RbKS (P63/mmc)
functional: r2SCAN
theoretical minimum direct band gap: 2.504 eV

CdCa2SO6 (R-3)
functional: HSE06
theoretical minimum direct band gap: 4.126 eV
direction-averaged hole mass mh (harmonic mean): 2.384 m_e
shear modulus (VRH average): 43.85 GPa
E_VRH: 119.6 GPa
Poisson's ratio (Voigt–Reuss–Hill average): 0.363
longitudinal acoustic velocity (polycrystalline average): 6.527 km s⁻¹

Mg2GeO4 (magnesium orthogermanate) (Fd-3m)
functional: HSE06
theoretical minimum direct band gap: 5.212 eV
experimental value: Mg2GeO4 (spinel, Fd-3m): optical gap = 5.1 eV (film, spectroscopic ellipsometry)

ordered MoSSe0.5Te0.5 (Cm), -2% equibiaxial strain in (100)
functional: r2SCAN+D3(BJ)
theoretical minimum direct band gap: 1.367 eV

AgAlS2 (silver aluminium sulfide) (R-3m), uniaxial strain ε = -3.6% along [1-100]
functional: PBEsol
theoretical minimum direct band gap: 1.920 eV
experimental value: unstrained AgAlS2 (chalcopyrite, I-42d): band gap = 3.13 eV

LaTaO4 (lanthanum tantalate) (Cmc21), under biaxial strain of -3.6% in the (010) plane, other dimensions fixed
functional: HSE06
theoretical minimum direct band gap: 5.022 eV

GaScCO (R-3m), cell parameters taken from ScAlCO
functional: mBJ
theoretical minimum direct band gap: 1.849 eV

TiSnSi2O7 (C2)
functional: optB88-vdW
theoretical minimum direct band gap: 1.853 eV

Sr3SeTe2 (P-3m1), on the lattice of Ba3SeTe2
functional: HSE06
theoretical minimum direct band gap: 2.768 eV

Mg3BN3 (magnesium boron nitride) (P4/mmm), uniaxial strain ε = +2% along [001]
functional: HSE06
theoretical minimum direct band gap: 1.693 eV

Rb2TiCl6 (P-3m1)
functional: CAM-B3LYP
theoretical minimum direct band gap: 6.464 eV

ordered Zn0.4Mg0.6Te (I-4m2)
functional: PBEsol
theoretical minimum direct band gap: 1.656 eV

ordered Mg0.25Cd0.5Hg0.25S (P3m1)
functional: PBEsol
theoretical minimum direct band gap: 0.735 eV

ordered Mg0.4Zn0.6S0.6Te0.4 (R3m)
functional: PBEsol+U
theoretical minimum direct band gap: 0.770 eV

Ta2O5 (Cmmm), +5.4% shear strain between [100] and [010]
functional: revPBE0
theoretical minimum direct band gap: 5.231 eV
experimental value: unstrained Ta2O5 (Amm2): band gap = 4.0 eV (powder, diffuse reflectance)

B3P2Sb (P3m1), +1.5% biaxial strain in the (0001) plane, other dimensions held
functional: HSE06
theoretical minimum direct band gap: 2.115 eV

FrCs3I4 (Cmmm)
functional: MS2
theoretical minimum direct band gap: 4.426 eV

AgAlSe2 (silver aluminium selenide) (R-3m)
functional: mBJ
theoretical minimum direct band gap: 2.309 eV
experimental value: AgAlSe2 (chalcopyrite, I-42d): band gap = 2.55 eV

MgCu2GeS2Te2 (Fmm2)
functional: HISS
theoretical minimum direct band gap: 1.487 eV

Bi2O2Se (bismuth oxyselenide) (I4/mmm), +4.5% shear deformation between [001] and [110]
functional: PBE0
theoretical minimum direct band gap: 2.859 eV
strain-induced change in total energy: 1.539 meV atom⁻¹
tangential stress: 0.672 GPa

indium vanadate-III
functional: WC
theoretical minimum direct band gap: 3.120 eV

In2AgLiS4 (I-4), cell parameters taken from LiAgGa2S4
functional: TASK
theoretical minimum direct band gap: 2.890 eV

AlInMgTe4 (I-4), uniaxial strain ε = -1% along [100]
functional: HSE06
theoretical minimum direct band gap: 2.349 eV

LaYO3 (Imma)
functional: r2SCAN
theoretical minimum direct band gap: 4.344 eV